(01-12) Cu$_3$BO$_3$ surface (R-3c) | r²SCAN+U | specific surface energy: 0.41 J m⁻²
Hg$_9$Sc$_2$Ge$_4$F$_{24}$ (P-3) | r²SCAN+D4 | atomic volume: 15.5 Å³ per atom
GaAsO$_4$ (I4$_1$md), temperature: 300, bands: hse06, carriers: electrons, doping: 19 | AMSET (r²SCAN's bands fitted to HSE06's, with spin-orbit coupling) | AMSET electron drift mobility at T = 300 K: 229 cm² V⁻¹ s⁻¹ | AMSET electron mobility along the second-best axis at 300 K: 216 cm² V⁻¹ s⁻¹ | ratio of POP to total scattering rate for electrons in the pristine crystal at T = 300 K: 95 % | inverse electron lifetime due to polar phonons in the impurity-free crystal at 300 K: 24.7 per ps | electron drift mobility μ computed using AMSET at a carrier density of 10¹⁹ cm⁻³ and 300 K: 181 cm² V⁻¹ s⁻¹ | electrical conductivity σ calculated with AMSET for 10¹⁹ cm⁻³ electron doping at 300 K: 290 S/cm
Ga$_3$AsSe$_2$ (P3m1) | a fit to the RPA's screening (on r²SCAN's bands) | screening wave vector: 1.20 Å⁻¹
(170) Ta$_5$W$_4$B$_2$ surface (Cmmm) | DFT-r2SCAN | specific surface energy: 3.49 J m⁻²
monoclinic ZrMo$_2$O$_8$ (C2/c) | DFT-HSE06 | calculated minimum direct band gap: 4.03 eV
Sr$_3$SnI$_2$ (C2/c) | DFT-HSE06 | calculated minimum direct band gap: 0.78 eV
InGeSiP (Cc) | r²SCAN+rVV10 | atomic volume: 22.9 Å³ per atom
sulvanite (Cu$_3$VS$_4$), temperature: 300, grain: 50 | r²SCAN+rVV10 | lattice thermal conductivity along the c axis at 300 K (BTE, r2SCAN): 10.85 W/(m·K) | κ$_L$/κ$_L$,bulk for 50 nm grains at 300 K (r2SCAN+vdW): 28 %
inverse spinel NiGa$_2$O$_4$ (Imma) | r²SCAN+U+rVV10 | calculated E$_g$: 2.04 eV; vs measured: NiGa2O4 (alloy, Fd-3m): band gap 3.8 eV (film, spectroscopic ellipsometry)
La$_4$Ni$_5$Cu$_2$ (P2/m) | DFT-r2SCAN | E$_{form}$: -0.21 eV/atom
B1 SiC | DFT-r2SCAN | density: 4.07 g/cm³ | ΔE vs. competing phases: 836 meV/atom | cohesive energy: 5.60 eV/atom | Fermi-level density of states: 0.13 per eV per atom; vs measured: SiC (hexagonal, P63mc): density 3211 kg/m³ (298 K); SiC (phase not stated): cohesive energy 295 kcal/mol